Calculated properties

compound	symmetry	system	functional	result	observed
indium gallium telluride (InGaTe2)	R-3m	Mg at the In position (MgIn), substituted fraction x = 1/7	r²SCAN	lattice parameter a 4.295 Å; c 20.75 Å; average distance from the dopant site to its 6 nearest neighbors 2.984 Å; lattice volume change on a per-atom basis -0.789 %	-
titanium monosilicide	Fm-3m	-	GGA-PBE	lattice parameter a 5.096 Å; ρ_calc 3.812 g/cm³; mean NN distance 2.548 Å; shortest interatomic distance 2.548 Å	TiSi (Pnma): density 4.21 g/cm³ (X-ray)
tantalum molybdenum carbide (TaMoC2)	Imm2	W at the Ta position (WTa), 12.5% W-doped	r²SCAN	lattice parameter a 2.960 Å; unit cell dimension b 5.705 Å; c 5.156 Å; average distance from the dopant site to its 6 nearest neighbors 2.206 Å; lattice volume change on a per-atom basis -0.642 %	-
YSe	I4/mmm	I substituting for Se, under -2.4% of biaxial strain in the (001) plane, 1 in 16	GGA-PBEsol	lattice parameter a 3.928 Å; c 5.748 Å; average distance from the dopant site to its 6 nearest neighbors 2.963 Å; lattice volume change on a per-atom basis 0.514 %	-
A15 Mo3Ga	-	-	GGA-PBEsol	lattice parameter a 4.915 Å	a = 4.939 Å (65 K, diffraction)
WMoTe4	Pm	Bi substituting for Te (site 4 of 8), 1 in 16	PBE+D3(BJ)	lattice parameter a 6.301 Å; unit cell dimension b 3.470 Å; c 13.30 Å; average distance from the dopant site to its 3 nearest neighbors 2.849 Å; lattice volume change on a per-atom basis -0.393 %	-
Ca3Au3PSb2	P-6	S at the Sb position (SSb) (next to 6 Au and 3 Ca), 25% S-doped	GGA-PBEsol	lattice parameter a 7.250 Å; c 4.286 Å; average distance from the dopant site to its 9 nearest neighbors 2.916 Å; lattice volume change on a per-atom basis -1.122 %	-
YNi2B2C	I4/mmm	-	GGA-PBE	lattice parameter a 3.545 Å; c 10.40 Å; ρ_calc 6.095 g/cm³; mean NN distance 1.861 Å; shortest interatomic distance 1.492 Å	a = 3.529, c = 10.538 Å (300 K)
Zn6S2Se3Te	Pm	-	r²SCAN	lattice parameter a 6.919 Å; unit cell dimension b 3.998 Å; c 9.777 Å	-
HfTaS3Se	P3m1	Y at the Hf position (YHf), substituted fraction x = 1/4	PBE+D3(BJ)	lattice parameter a 3.536 Å; c 11.52 Å; average distance from the dopant site to its 6 nearest neighbors 2.628 Å; lattice volume change on a per-atom basis 0.748 %	-
titanium tin antimonide (Ti3Sn2Sb2)	C2/m	-	GGA-PBEsol	lattice parameter a 13.56 Å; unit cell dimension b 4.212 Å; c 5.551 Å; ρ_calc 6.775 g/cm³; mean NN distance 2.780 Å; lattice parameter β (conventional cell) 105.0 degrees	-
yttrium copper arsenide (YCuAs2)	P4/nmm	Si at the As position (SiAs) (8-fold site), substituted fraction x = 1/16	GGA-PBEsol	lattice parameter a 3.851 Å; c 9.753 Å; average distance from the dopant site to its 8 nearest neighbors 2.841 Å; lattice volume change on a per-atom basis -0.175 %	-
GeSiO4	Cmmm	-	GGA-PBE	lattice parameter a 6.144 Å; unit cell dimension b 6.207 Å; c 2.809 Å	-
HgTe	-	(110) film, about 12 Å thick	GGA-PBEsol	lattice parameter a 4.603 Å; unit cell dimension b 6.509 Å; mean NN distance 2.775 Å; height difference Δz between the highest and lowest atoms 9.613 Å	-
LuNiZnIn	F-43m	-	GGA-PBEsol	lattice parameter a 6.461 Å; ρ_calc 10.19 g/cm³; mean NN distance 2.798 Å; shortest interatomic distance 2.798 Å	-
vanadium molybdenum nitride (VMoN2)	P-6m2	-	GGA-PBEsol	lattice parameter a 2.779 Å; c 10.90 Å; ρ_calc 7.968 g/cm³; mean NN distance 2.087 Å; shortest interatomic distance 2.047 Å	-
Cd2SeTe	R3m	Sb at the Te position (SbTe), substituted fraction x = 1/7	GGA-PBEsol	lattice parameter a 4.409 Å; c 21.92 Å; average distance from the dopant site to its 4 nearest neighbors 2.716 Å; lattice volume change on a per-atom basis -0.356 %	-
MgLa6Al intermetallic	P4/mmm	Au at the Mg position (AuMg), substituted fraction x = 1/4	GGA-PBEsol	lattice parameter a 4.913 Å; c 9.918 Å; average distance from the dopant site to its 12 nearest neighbors 3.454 Å; lattice volume change on a per-atom basis -1.383 %	-
SnGe2SeTe2	P3m1	-	GGA-PBEsol	lattice parameter a 4.161 Å; c 10.42 Å; ρ_calc 6.357 g/cm³; mean NN distance 2.867 Å; shortest interatomic distance 2.733 Å	-
W2V2S5Te3	Cm	-	r2SCAN+D3(BJ)	lattice parameter a 25.78 Å; unit cell dimension b 3.315 Å; c 5.738 Å; ρ_calc 6.918 g/cm³; mean NN distance 2.442 Å; lattice parameter β (conventional cell) 97.69 degrees	-
CdZnSeTe	R3m	Cl substituting for Se, 1 in 7	GGA-PBE	lattice parameter a 4.406 Å; c 21.51 Å; average distance from the dopant site to its 4 nearest neighbors 2.792 Å; lattice volume change on a per-atom basis 1.731 %	-
Hf2CO	R-3m	-	GGA-PBEsol	lattice parameter a 3.230 Å; c 15.90 Å; ρ_calc 13.35 g/cm³; mean NN distance 2.258 Å; shortest interatomic distance 2.227 Å	-
LiZn intermetallic	-	(001) surface slab, thickness: approx. 7 Å	DFT-LDA	lattice parameter a 4.204 Å; mean NN distance 2.551 Å; height difference Δz between the highest and lowest atoms 6.603 Å	-
aluminum oxide (Al6O)	R-3m	-	r²SCAN	lattice parameter a 7.373 Å; c 19.14 Å	-
zinc silicon nitride	P3m1	Cu at the Zn position (CuZn), substituted fraction x = 1/9	GGA-PBE	lattice parameter a 3.058 Å; c 5.291 Å; average distance from the dopant site to its 4 nearest neighbors 2.000 Å; lattice volume change on a per-atom basis -0.583 %	-
nickel	-	-	GGA-PBE	lattice parameter a 3.516 Å; ρ_calc 8.968 g/cm³; mean NN distance 2.486 Å; average bond length from Ni to its 12 closest atoms 2.486 Å	a = 3.524 Å (fcc, 298 K), density 8.91 g/cm³ (fc cubic, 293 K)
SiGe	Pmna	-	GGA-PBE	lattice parameter a 3.970 Å; unit cell dimension b 7.948 Å; c 5.597 Å; ρ_calc 3.787 g/cm³; mean NN distance 2.404 Å; smallest separation between two non-hydrogen atoms 2.376 Å	-
HfSn2GeO8	P2/m	-	GGA-PBEsol	lattice parameter a 4.691 Å; unit cell dimension b 3.140 Å; c 9.403 Å; ρ_calc 7.393 g/cm³; mean NN distance 1.995 Å; lattice parameter β (conventional cell) 90.47 degrees	-
cadmium zinc sulfide (Cd3ZnS4)	P-43m	-	r²SCAN	lattice parameter a 5.756 Å	-
Li2NbBiO6	R-3	-	GGA-PBEsol	lattice parameter a 5.210 Å; c 14.31 Å	-
indium monosulfide	P63/mmc	-	PBE+D3(BJ)	lattice parameter a 3.878 Å; c 16.19 Å; ρ_calc 4.627 g/cm³; mean NN distance 2.533 Å; average interlayer spacing 8.094 Å	InS (orthorhombic, Pnnm): density 5.2 g/cm³ (298 K)
FeCo5 intermetallic	P-6m2	-	GGA-PBEsol	lattice parameter a 2.455 Å; c 12.04 Å	-